With DFT-PBEsol, we obtain for In2AsSb (Aem2) a volume of 31.3 Å³/atom.
With mBEEF, we obtain for BaSn (#166) a volume of 42.0 Å³/atom. In experiments on BaSn (Cmcm), the volume is 38.53 Å³/atom (diffraction).
Calculations on HfZrO₄ (#129) with DFT-PBEsol yield a volume of 10.7 Å³/atom.
Calculations on CdCu3S3Se (Pmm2) with DFT-r2SCAN yield a volume of 19.8 Å³/atom.
Calculations on PtBr₂ (#205) with PET-OMat-S (machine-learned potential) yield a volume of 23.2 Å³/atom.
With optB88-vdW, we obtain for BaSrPb₂Se₄ (#10) a volume of 32.0 Å³/atom.
With WC, we obtain for MgTiBr₆ (#148) a volume of 26.1 Å³/atom.
Calculations on AgZn₅ (#140) with HSEsol yield a volume of 16.2 Å³/atom.
Calculations on MoAu₅ (#65) with PET-OMat-S (machine-learned potential) (remark: not the ground state) yield a volume of 17.7 Å³/atom.
With optPBE-vdW, we obtain for Ni3Al5 (C2/m) a volume of 13.5 Å³/atom.
With DFT-HSE06, we obtain for Ba₂Sr₂Se₃Te (#139) a volume of 35.7 Å³/atom.
With optB88-vdW, we obtain for cubic SrTiO3 (Pm-3m) (+1.2% biaxial strain in the (111) plane) a volume of 12.4 Å³/atom. Measurements on unstrained SrTiO3 (Pm-3m) find a volume of 11.85 Å³/atom (diffraction).